First-principles data

SevenNet-0 (machine-learned potential) gives BaCu2SiSe4 (I222) (-0.8% uniaxial strain parallel to [100]) a V/N of 25.5 Å³ per atom.
MACE-MPA-0 (machine-learned potential) predicts that ordered Ba0.25Ca0.75O (Cmmm) has a V/N of 16.1 Å³ per atom.
GGA-PBEsol gives In2Se (C2/m) a V/N of 26.2 Å³ per atom.
WC predicts that HfRu4Zn2Ge (P4/mmm) has a V/N of 14.2 Å³ per atom.
HSE predicts that K2SiAsP (Ima2) has a V/N of 28.6 Å³ per atom.
r²SCAN gives dihafnium sulfide (P63/mmc) a V/N of 19.4 Å³ per atom.
GGA-PBEsol predicts that aluminum selenide (Imm2) has a V/N of 24.6 Å³ per atom. In the lab, Al2Se3 (Cc) shows a volume of 24.63 Å³/atom (diffraction).
PET-OMat-S (machine-learned potential) gives Mn3Pt7 (C2/m) (-2% uniaxial strain parallel to [010]) a V/N of 15.0 Å³ per atom.
MACE-MPA-0 (machine-learned potential) gives W3Co2Al3 (P-62m) (ε_biax = -1.2% in the (11-20) plane) a V/N of 14.1 Å³ per atom.
GGA-PBEsol gives TaMoCo4Al2 (P4/mmm) a V/N of 12.5 Å³ per atom.
r²SCAN gives HfTi2Cr2N5 (R3m) (ε_biax = -3.6% in the (10-10) plane) a V/N of 9.2 Å³ per atom.
r²SCAN+D3(BJ) gives C5H5BrClN (Pca21) (pressure: 2 GPa) a V/N of 11.1 Å³ per atom. In the lab, C5H5BrClN (Pca21) at ambient pressure shows a volume of 12.89 Å³/atom (297 K, diffraction).
HSE06+D3(BJ) predicts that C20H17N3O3 (P1) (pressure: 1 GPa) (remark: doubtful: the cell isn't fully relaxed) has a V/N of 9.0 Å³ per atom. When C20H17N3O3 (P1) at ambient pressure is measured, the volume is 10.45 Å³/atom (293 K, diffraction).
r²SCAN predicts that anti-CdI2-type tantalum hemicarbide (ε_biax = -3% in the (10-10) plane) has a V/N of 13.3 Å³ per atom. Experiment gives unstrained Ta2C (P-3m1) a volume of 13.77 Å³/atom (293 K, diffraction).
MACE-MPA-0 (machine-learned potential) gives Y5Sc3Sb8 (R-3m) a V/N of 28.3 Å³ per atom.
HSE06+D3 gives carbon ditelluride (Pnma) a V/N of 38.1 Å³ per atom.
rigid-ion Morse (force field) gives BaAl2TiO6 (R32) a V/N of 11.2 Å³ per atom.
GGA-PBEsol predicts that pyrite-type PbO2 (Pa-3) (-1% biaxial strain in the (001) plane) has a V/N of 12.9 Å³ per atom. Measurements on unstrained PbO2 (P42/mnm) find a volume of 13.88 Å³/atom (diffraction).
PET-OMat-S (machine-learned potential) gives Rb2KAu3Bi2 (R-3m) a V/N of 35.9 Å³ per atom.
r²SCAN predicts that TaTi2C (Cmmm) has a V/N of 14.4 Å³ per atom.
GGA-PBEsol predicts that cubic V4GaS8 (ε_biax = -0.75% in the (001) plane) has a V/N of 16.4 Å³ per atom. When unstrained V4GaS8 (F-43m) is measured, the volume is 17.34 Å³/atom (diffraction).
GGA-PBEsol gives SbAsTe3 (Pm) (Pm order with 67% unlike pairs) a V/N of 31.2 Å³ per atom.
r²SCAN predicts that Cu2ZnGa2S5 (Cm) has a V/N of 18.8 Å³ per atom.
GGA-PBEsol gives AgCuHgHfS4 (I-4) a V/N of 22.2 Å³ per atom.